Calculated properties

We ran HSE06@PBE on a (001)-oriented slab of Hf1 O2 (≈8 Å thick, Hf → W substitution at the outermost Hf sites) and found that its theoretical lowest direct bandgap is 1.584 eV. When the (11$\bar{2}$0) surface of akimotoite (MgSiO$_{3}$) (9.6 Å thick) is calculated with HSE06@PBE, the theoretical lowest direct bandgap is 5.284 eV. When bulk MgSiO3 (enstatite, Pbca) is measured, the band gap is 8.8 eV (300 K, normal-incidence specular reflectance). When an isolated sheet of brucite (MgH$_{2}$O$_{2}$) (1 ML) is calculated with HSE06@PBE, the theoretical lowest direct bandgap is 4.984 eV. We ran vdW-DF-cx on trigonal Al1 As1 Ga2 Sb2(11$\bar{2}$0) surface [P3m1] (6.5 Å thick) and found that its theoretical lowest direct bandgap is 0.435 eV. When rhombohedral Al1 Ga1 N2 [R3m] is calculated with HSE06@PBE, the theoretical lowest direct bandgap is 3.802 eV. We ran PBE0@PBE on rhombohedral Al2 O3(11$\bar{2}$0) surface [R$\bar{3}$] (9.6 Å thick) and found that its theoretical lowest direct bandgap is 6.211 eV. Experimentally, bulk Al2 O3 (sapphire, R-3c) has a band gap of 9.0 eV (300 K). We ran HSE06@PBE on an isolated sheet of monoclinic Ga1 In3 Se4 [Cm] (2L) and found that its theoretical lowest direct bandgap is 1.703 eV. We ran LDA on CaZnBiF [P4/nmm] (remark: doubtful: the gap is so narrow that the bands may be crossed or inverted) and found that its theoretical lowest direct bandgap is 0.102 eV. We ran HSE06@PBE on wurtzite CdSe(11$\bar{2}$0) surface [P6$_{3}$mc] (6.5 Å thick) and found that its theoretical lowest direct bandgap is 2.587 eV. When bulk CdSe (wurtzite, P63mc) is measured, the band gap is 1.75 eV (298 K). When β-CuCl is calculated with PBE+D3(BJ), the theoretical lowest direct bandgap is 0.521 eV. Experimentally, CuCl (F-43m) has a band gap of 3.4 eV (direct). When B4 MgS is calculated with HSE06@PBE, the theoretical lowest direct bandgap is 4.491 eV. We ran HSE06@PBE on rhombohedral Cd1 S1 Se1 Zn1(11$\bar{2}$0) surface [R3m] (6.0 Å thick) and found that its theoretical lowest direct bandgap is 2.778 eV. As measured, Cd0.5Zn0.5S0.5Se0.5 (wurtzite, P63mc) has a band gap of 2.43 eV (film, 300 K, optical transmission). When a sheet of MoWS4 [C2/m] (3 layers) is calculated with r2SCAN, the theoretical lowest direct bandgap is 1.714 eV. In the lab, bulk Mo0.5W0.5S2 (alloy, P63/mmc) shows a smallest direct gap of 1.86 eV (300 K, A exciton transition energy, exciton binding not added). When trigonal Cd1 Mg2 O4 Zn1(11$\bar{2}$0) surface [P3m1] (8.2 Å thick) is calculated with PBE0@PBE, the theoretical lowest direct bandgap is 3.894 eV. When an isolated sheet of rhombohedral Ga2 S1 Se1 [R3m] (2L) is calculated with HSE06@PBE, the theoretical lowest direct bandgap is 2.501 eV. When trigonal Ba1 Mg2 P2 [P$\bar{3}$m1] is calculated with PBE0@PBE, the theoretical lowest direct bandgap is 3.204 eV.